DFT results

## BaAl4 [I4/mmm], +1.5% biaxial strain in the (001) plane
PET-OMAD-S (machine-learned potential) results
average volume per atom: 23.3 Å^3/atom

## Co8Ni [I4/mmm]
EAM (force field) results
average volume per atom: 11.1 Å^3/atom

## TaNb2SiGe5 [C2], (001) plane strained biaxially by +2.4%
PET-OMat-S (machine-learned potential) results
average volume per atom: 16.7 Å^3/atom

## D019 GaFe3, (0001) plane strained biaxially by +3%
GAM results
remark: doubtful
average volume per atom: 13.3 Å^3/atom
measured: unstrained GaFe3 (Pm-3m): volume = 12.67 Å³/atom (diffraction)

## ordered CdS0.25Se0.75 [Cmmm]
PET-OMat-S (machine-learned potential) results
average volume per atom: 23.0 Å^3/atom

## SnBaF6 [Fm-3m]
hybrid DFT (HSE06) results
average volume per atom: 23.7 Å^3/atom

## AlZnHf2 [Pmmm]
r2SCAN+D3(BJ)-ATM+SOC results
average volume per atom: 17.9 Å^3/atom

## Co3PtAl2 [Cm]
EAM (force field) results
remark: doubtful: it relaxed to a cell whose proportions differ from the given one's by over 8%
average volume per atom: 13.2 Å^3/atom

## ordered Ba0.5Ca0.5Al2Se2Te2 [C222], uniaxially strained by +1.5% along [010]
DFT-PBEsol results
average volume per atom: 29.8 Å^3/atom

## BaIrIn2 [Cmcm], +0.5% biaxial strain in the (001) plane
SevenNet-0 (machine-learned potential) results
average volume per atom: 27.0 Å^3/atom
measured: unstrained BaIrIn2 (Cmcm): volume = 25.71 Å³/atom (diffraction)

## Ni7Ge [P-6m2]
PET-OMat-S (machine-learned potential) results
average volume per atom: 11.1 Å^3/atom

## MoV2C2 [Cmc21]
SevenNet-l3i5 (machine-learned potential) results
average volume per atom: 10.3 Å^3/atom

## Pd5Re [Cmmm]
r2SCAN+SOC results
average volume per atom: 14.8 Å^3/atom

## BiSnAu [I4mm]
rVV10 results
average volume per atom: 26.6 Å^3/atom

## Pt5Cr [P4/mmm], (001) plane strained biaxially by -1%
vdW-DF2 results
remark: doubtful
average volume per atom: 16.4 Å^3/atom

## ordered Mg0.5Cd0.5Se0.5Te0.5 [R3m]
hybrid DFT (HSE06) results
average volume per atom: 30.8 Å^3/atom

## Hf2NbTe3SSe2 [Cm]
HSE06+D3(BJ) results
average volume per atom: 24.2 Å^3/atom

## Co2FeB [Pnma], (100) plane strained biaxially by +1%
DFT-PBEsol results
average volume per atom: 9.2 Å^3/atom

## GaZn2AlNi3 [C2/m]
DFT (r2SCAN) results
average volume per atom: 13.0 Å^3/atom

## TlBiSeTe [P-6m2]
hybrid DFT (HSE06) results
average volume per atom: 32.6 Å^3/atom

## CoRu4WMo2 [C2/m], external pressure of 10 GPa
PET-MAD-S 1.6 (machine-learned potential) results
average volume per atom: 13.5 Å^3/atom

## Cu3CaTe4 [P-43m]
DFT (LDA) results
average volume per atom: 23.7 Å^3/atom

## SrO2 [I4/mmm], external pressure of 6 GPa
PET-OMAD-S (machine-learned potential) results
average volume per atom: 12.8 Å^3/atom
measured: SrO2 (I4/mmm) at ambient pressure: volume = 13.76 Å³/atom (diffraction)

## SrMgF4 [Cmcm]
PET-MAD-S 1.6 (machine-learned potential) results
average volume per atom: 13.5 Å^3/atom
measured: SrMgF4 (P21): volume = 13.31 Å³/atom (298 K, diffraction)